Q: What does GGA-PBE give for cubic perovskite PbZrO₃?
A: The calculated density is 7.835 g/cm^3, the mean nearest-neighbor separation is 2.267 angstrom, the lattice constant a is 4.187 angstrom and the shortest Pb–X distance (X any atom) is 2.961 angstrom.
Experiment gives it a density of 7.9826 g/cm³ (cubic perovskite, 520 K, X-ray density from lattice constant) and a = 4.16 Å (cubic perovskite, paraelectric, 523 K).

Task: estimate the PET-OMat-S (machine-learned potential) result for Hf2Ti3N5 (I4/mmm) (+3.6% uniaxial strain along [001]).
Answer: V/N 10.8 Å^3/atom

Q: What does rVV10 give for SnZnS₂ (No. 6) ([100] axis strained uniaxially by +2%)?
A: The longest Sn–X distance (X = first-shell neighbor) is 2.693 angstrom and the mean transverse strain ε_trans is -0.330 %.

Task: estimate the GGA-PBEsol result for θ-TaN ((0001)-plane biaxial strain: +1.2%).
Answer: electronic density of states at the Fermi level N(E_F) 0.035 states/eV per atom, strain energy per atom 7.732 meV/atom and average in-plane stress (tensile positive) 9.501 GPa

Q: What does vdW-DF-cx give for MnPtTe₂ (No. 51) ([100] axis strained uniaxially by +2%)?
A: The mean density of states in a window of roughly ±0.2 eV centred on E_F is 0.656 states/eV per atom, the spin polarization P close to the Fermi level is -18.24 % and the maximum atom-resolved spin moment is 3.259 Bohr magnetons.

Task: estimate the GGA-PBE result for Zr4Ni3As8 (P-4m2).
Answer: maximum atom-resolved spin moment 0.000 Bohr magnetons

Q: What does PET-OMat-S (machine-learned potential) give for Mg₃Cd₄SeTe₆ (No. 8)?
A: The G_VRH is 12.95 GPa and the Young's modulus (Voigt–Reuss–Hill average) is 34.63 GPa.

Task: estimate the PET-MAD-S 1.6 (machine-learned potential) result for Cr₂Tl (No. 139) ((001)-plane biaxial strain: +1.5%).
Answer: strain energy per atom 4.167 meV/atom and average in-plane stress (tensile positive) 3.005 GPa

Q: What does PET-MAD-S 1.6 (machine-learned potential) give for TaRuN₂ (No. 156)?
A: The V/N is 12.5 Å^3/atom.

Q: What does WC give for YGaO₃ (No. 167) (cell parameters taken from YAlO₃) (remark: doubtful)?
A: The hole effective mass (harmonic mean over directions) is 1.530 m₀.

Task: estimate the PBE+D3(BJ) result for 4H-ZnS ((0001)-plane biaxial strain: -0.75%).
Answer: V/N 19.6 Å^3/atom
In the lab, unstrained ZnS (4-layer polytype, P63mc) shows a volume of 19.81 Å³/atom (diffraction).

Task: estimate the GGA-PBEsol result for ordered Ge₂.₅Si₀.₅N₄ (No. 216) ((001)-plane biaxial strain: -1%).
Answer: m_e* 0.36 m₀